Computed values

Ca2SeS2 [C2/m] by r2SCAN meta-GGA (remark: doubtful) -> electron effective mass m* 0.34 m₀
Cu2Ni [I4/mmm], ε_[110] = -1.6%, uniaxial by HSE06 hybrid DFT (remark: without LO-TO splitting) -> maximum zone-center phonon frequency (no LO-TO splitting) 243 1/cm
Co4Ni [I4/m] by HSE03 -> density of electronic states g(E) within roughly 0.4 eV on either side of the Fermi level 0.439 states/eV per atom, spin polarization near EF -53.75 %, maximum atom-resolved spin moment 1.996 μ_B
half-Heusler BiNiY, at 4 GPa by DFT-LDA (remark: doubtful: the gap is so narrow that the bands may be inverted) -> electron effective mass m* 0.67 m₀
Fr6Te2SeS [P3] by r2SCAN meta-GGA -> calculated bandgap 1.79 eV
Ti2MoAl3 [P2/m] by r2SCAN meta-GGA -> density of electronic states g(E) within roughly 0.4 eV on either side of the Fermi level 0.591 states/eV per atom
Cu2Mg2Ca [I4/mmm] by GGA-PBEsol -> ΔEf -0.06 eV atom⁻¹
SiC [Imm2], at 4 GPa by GFN1-xTB (tight binding) -> calculated smallest valence-to-conduction band gap at the same k-point 2.051 eV; vs experimental value: SiC (cubic, F-43m) at ambient pressure: smallest direct gap = 6.0 eV (300 K)
MnTi2B2 [Cmmm] by RPA@r2SCAN -> ΔEf -0.74 eV atom⁻¹
Co5MnSb [P4/mmm] by DFT-LDA (remark: doubtful: it includes the strain energy of another functional's geometry) -> ΔEf 0.04 eV atom⁻¹
Al3NP2 [Imm2] by MACE-MPA-0 (machine-learned potential) -> ΔEf -0.79 eV atom⁻¹
KTaF6 [R-3m] by HSE06+BSE -> binding energy E_bind of the lowest momentum-direct exciton 3.848 eV, energy of the lowest optically active exciton 5.087 eV, index of refraction n at a wavelength of 589 nm accounting for electron-hole attraction 1.554
Zr2CO [P4mm] by r2SCAN meta-GGA -> ΔEf -1.89 eV atom⁻¹
CsK2Rb2F5 [C2/m], -3% uniaxial strain along [001], other dimensions held by HSE06 hybrid DFT -> calculated smallest valence-to-conduction band gap at the same k-point 7.919 eV
Cd4SSe2Te [Cm] by GW (G0W0@HSE06) -> calculated bandgap 1.62 eV
2H-WSe2 [P63/mmc], +1.5% uniaxial strain along [11-20] by r2SCAN+D3(BJ) -> unit-cell edge length c 13.04 Å, D_calc 9.124 g/cm^3, mean NN distance 2.526 Å, shortest center-to-vertex distance in the Se coordination polyhedron 2.526 Å, longest Se–X distance (X = first-shell neighbor) 2.538 Å, average lateral strain -0.280 %; vs experimental value: unstrained WSe2 (2H hexagonal, P63/mmc): a = 3.282, c = 12.96 Å (quoted from earlier work); unstrained WSe2 (P63/mmc): density = 9.2 g/cm³
Pb3Sn2Se6 [C2] by r2SCAN+SOC -> average volume per atom 30.4 A^3/atom
Zn4CdHf [P4/mmm] by SCAN -> density of electronic states g(E) within roughly 0.2 eV on either side of the Fermi level 0.272 states/eV per atom
Na2YKI5Br [P1] by GGA-PBEsol -> softest optical mode frequency at q = 0 (negative if unstable) 32.12 1/cm, average high-frequency dielectric constant 3.390, orientationally averaged refractive index in the long-wavelength limit 1.841
CrB [Cmcm] by GGA-PBEsol (remark: without LO-TO splitting) -> maximum zone-center phonon frequency (no LO-TO splitting) 841 1/cm
Pd2Sr2SbAs [C2/m] by vdW-DF2 (remark: doubtful) -> density of electronic states g(E) within roughly 0.4 eV on either side of the Fermi level 0.737 states/eV per atom
cubic indium mononitride, biaxially strained by -3% in the (110) plane by GGA-PBEsol -> elastic strain energy 20.92 meV atom⁻¹, direction-averaged in-plane stress σip (positive for tension) -7.190 GPa
BeZnTe2 [Pmn21], -1.2% uniaxial strain along [001] by PET-MAD-S 1.6+D3(BJ) (machine-learned potential) -> average volume per atom 24.9 A^3/atom
AlGa4P4As [I-4m2] by r2SCAN meta-GGA -> ΔEf -0.55 eV atom⁻¹
MgBa2B2O6 [R-3m] by GGA-PBEsol -> Hill-averaged shear modulus GH 21.89 GPa, Hill-averaged Young's modulus 61.20 GPa, c11 231.0 GPa, c12 113.7 GPa, c13 48.34 GPa
Ge2Sn4SiC [Amm2] by r2SCAN meta-GGA -> lattice parameter along the a axis 4.125 Å, cell length b 8.254 Å, unit-cell edge length c 11.79 Å, D_calc 5.459 g/cm^3, mean NN distance 2.336 Å, shortest center-to-vertex distance in the Ge coordination polyhedron 2.072 Å
NbZrBa2O6 [Fm-3m] by TM -> density of electronic states g(E) within roughly 0.2 eV on either side of the Fermi level 0.220 states/eV per atom
LaCoP [I41md], -1.6% biaxial strain in the (001) plane by r2SCAN+SOC -> average volume per atom 18.5 A^3/atom
AgCu3 [P-6m2] by PET-MAD-S 1.6 (machine-learned potential) -> ΔEf 0.12 eV atom⁻¹
lanthanum zirconium oxide [C2/m] by r2SCAN meta-GGA -> ΔEf -3.71 eV atom⁻¹; vs experimental value: La2Zr2O7 (Fd-3m): formation enthalpy = -4102 kJ/mol, or -3.865 eV/atom (powder, 298 K, high-temperature oxide melt drop solution calorimetry)
dhcp palladium [P6_3/mmc] by r2SCAN meta-GGA -> average volume per atom 15.0 A^3/atom; vs experimental value: Pd (Fm-3m): volume = 14.75 Å³/atom (diffraction)
ZnRb2O2 [Ibam] by DFT-LDA -> average volume per atom 17.8 A^3/atom; vs experimental value: ZnRb2O2 (P21/c): volume = 21.15 Å³/atom (diffraction)